Simulation summary

crystal & symmetry & system & theory & remark & result & measured \\
\hline
Nb4W5 & I4/mmm & - & r2SCAN meta-GGA & - & average volume per atom 16.7 A^3/atom & - \\
AlN & P63mc & temperature: 300, grain: 20 & Boltzmann equation in PET-OMAD, on a structure that the potential relaxed and DFT didn't & - & average lattice thermal conductivity at 300 K from the Boltzmann transport equation with a machine-learned potential 317.73 W/m-K; phonon thermal conductivity in the direction of highest conductivity at 300 K from Boltzmann transport calculations with an ML potential 326.75 W/m-K; lowest principal lattice thermal conductivity (LTC) at 300 K from a phonon BTE calculation with a machine learning potential (MLP) 299.69 W/m-K; ratio of κL along the most conductive direction to that along the least conductive at 300 K (Boltzmann transport, ML interatomic potential) 1.09; mean lattice contribution to the thermal conductivity at 300 K with all elements monoisotopic (Boltzmann equation, machine-learnt potential) 318.04 W/m-K; MLIP-predicted mean relative line width of the phonon modes at 300 K from the Peierls-Boltzmann equation 0.21 % & AlN (phase not stated): thermal conductivity 209 W/(m K) (ceramic, sintered with 5% Y2O3 + 1.0% C, yttrium aluminate second phase) \\
Li2Mg3Si2 & P42mc & - & r2SCANh & - & theoretical minimum direct band gap 0.84 eV; ρ 1.85 g cm⁻³; signed distance to the hull of all other phases (positive above) 20 meV/atom & - \\
B6Hf2Ta & P6/mmm & - & r2SCAN meta-GGA & - & net magnetization 0.00 Bohr magnetons per atom & - \\
Co6Fe & C2/m & - & r2SCAN meta-GGA & - & mean interband contribution to Im ε between 800 and 2500 nm 18.0; volume-normalized absorption cross-section of a small spherical particle in water, averaged over λ = 700–1350 nm 4.4 μm² per μm³; volume-normalized absorption cross-section of a small spherical particle in water, averaged over λ = 400–700 nm 15.9 μm² per μm³ & - \\
La4Te3S & R-3m & - & r2SCAN meta-GGA & - & plasma frequency anisotropy ωp,mid/ωp,max along the principal axes 1; solar absorptance αs (flat surface) 51 %; light transmittance τv of a layer of thickness 10 nm under daylight illumination 71 %; LSPR quality factor −ε′/ε″ (λ = 633 nm) 0.00; spectral reflectance at 633 nm 23 %; polarised reflectance contrast ΔR at 633 nm 2 points & - \\
NbI2Br2 & Immm & scheme: MBD-FI, parts: chains & HSE06 without dispersion (on r2SCAN+D3's structures) & - & inter-chain binding energy per unit length from dispersion-uncorrected HSE06 -2 meV/Å & - \\
Gd3InO6 & R-3 & temperature: 300 & Boltzmann equation in the hybrid HSE06 & without scattering by spins & direction-averaged lattice thermal conductivity κ_lat at 300 K from the HSE06 phonon BTE 10.19 W/m-K; smallest principal value of the HSE06 BTE lattice thermal conductivity tensor at 300 K 9.40 W/m-K; κL,max/κL,min at 300 K (HSE06, BTE) 1.12 & - \\
C2Y3 & P-3m1 & - & r2SCAN+rVV10 & - & ρ 4.60 g cm⁻³; signed distance to the hull of all other phases (positive above) 13 meV/atom; E_coh 6.12 eV/atom; total density of states (TDOS) at EF 0.35 per eV per atom & - \\
Nb2O6Ra & C2221 & - & HSE06 hybrid DFT & - & theoretical minimum direct band gap 4.47 eV; theoretical band-gap energy (incl. SOC) 4.41 eV & - \\
Cu2O5Sr3 & Immm & - & r2SCAN+U & - & bulk modulus B0 113 GPa & - \\
AlCuHg2S4 & I-4 & - & r2SCAN+rVV10 & - & average volume per atom 21.5 A^3/atom & - \\
BiInO4 & Cmmm & - & r2SCAN+rVV10 & - & ρ 8.11 g cm⁻³; signed distance to the hull of all other phases (positive above) 22 meV/atom; E_coh 4.13 eV/atom; total density of states (TDOS) at EF 0.01 per eV per atom & - \\
Hg3S2Te & Cc & - & r2SCAN+rVV10 & - & bulk modulus B0 54 GPa & - \\
NiMnFeS4 & Imma & (001) surface & r2SCAN meta-GGA & - & vacuum work function 6.15 eV & - \\
Ca3Bi4 & Fdd2 & - & r2SCAN meta-GGA & - & ρ 7.04 g cm⁻³; signed distance to the hull of all other phases (positive above) 19 meV/atom; E_coh 2.98 eV/atom; total density of states (TDOS) at EF 0.28 per eV per atom & - \\
parkerite-type Bi2Pd3Se2 & - & - & Meep, on r2SCAN & - & photomask dense-line image contrast 95.0 %; mask's best-focus shift between two pitches 9.6 nm & - \\
TiW4Zr & F-43m & - & r2SCAN meta-GGA & - & formation energy per atom -0.04 eV/atom & - \\
B2TcTi & Pnma & - & r2SCAN meta-GGA & - & formation energy per atom -0.69 eV/atom & - \\
La4MgMo2O12 & C2/m & - & r2SCAN+U & - & net magnetization 0.00 Bohr magnetons per atom & - \\
KAlSb4 & Pnma & (001) surface & r2SCAN meta-GGA & - & γ_surf 0.45 J/m^2 & - \\
Bi3O7Sb & P-1 & - & HSE06 hybrid DFT & - & theoretical minimum direct band gap 3.73 eV; ρ 8.61 g cm⁻³; signed distance to the hull of all other phases (positive above) -12 meV/atom & band gap 2.71 eV (powder, UV-vis diffuse reflectance) \\
InGaAl2O6 & C2/c & - & Boltzmann equation in r2SCAN & - & Wigner coherence term as a fraction of the total lattice thermal conductivity at 300 K (r2SCAN, Boltzmann transport) 8.19 %; κL anisotropy (max/min) at 300 K from the r²SCAN phonon BTE 1.42; 300 K lattice thermal conductivity (LTC) in the lowest-κ direction from r2SCAN Boltzmann transport calculations 5.42 W/m-K; average relative linewidth ⟨Γ/ω⟩ at 300 K from the r2SCAN phonon Boltzmann equation 2.37 %; avg. lattice thermal conductivity (LTC) at 300 K with the r2SCAN meta-GGA 6.31 W/m-K & - \\
Co5GaMn4 & P4/mmm & - & r2SCAN meta-GGA & - & max. atomic moment 3.15 μB; net magnetization 0.00 T; Fermi-level spin polarization magnitude 0.00 %; energy advantage of parallel spin alignment over the best alternative arrangement -6 meV per magnetic atom & - \\
MgMnO7P2 & C2 & (021) slab & r2SCAN+U & - & γ_surf 1.00 J/m^2 & - \\
Li5S4Y & C2/m & - & evGW0 & - & theoretical band gap 4.63 eV & - \\
CN2Zn & I-42d & (110) slab & r2SCAN meta-GGA & - & VBM depth below vacuum 6.31 eV & - \\
GaHg3Mg4 & P4/mmm & - & G0W0@r2SCAN & - & G0W0 quasiparticle lifetime of electrons 2 eV above the Fermi level 12.8 fs; hot-electron inelastic mean free path at 2 eV calculated with G0W0 19.4 nm; hot-electron inelastic mean free path at 5 eV calculated with G0W0 3.4 nm; τh at 2 eV (G₀W₀) 8.6 fs; inelastic scattering length of holes at 2 eV in the G0W0 approximation 10.9 nm & - \\
La3OZn & Imma & - & isotropic Eliashberg theory in r2SCAN & - & isotropic Migdal–Eliashberg critical temperature 2.5 K & - \\
Bi2In2S5 & P-3m1 & (0001) surface & r2SCAN+rVV10 & - & γ_surf 0.14 J/m^2 & - \\
CNi6Zn2 & P4/mmm & - & r2SCAN, from the optical spectrum & - & free-carrier plasma energy 2.41 eV & - \\
Hg2Cd2ZnSe5 & I-4m2 & - & HSEsol & - & theoretical band gap 0.70 eV & - \\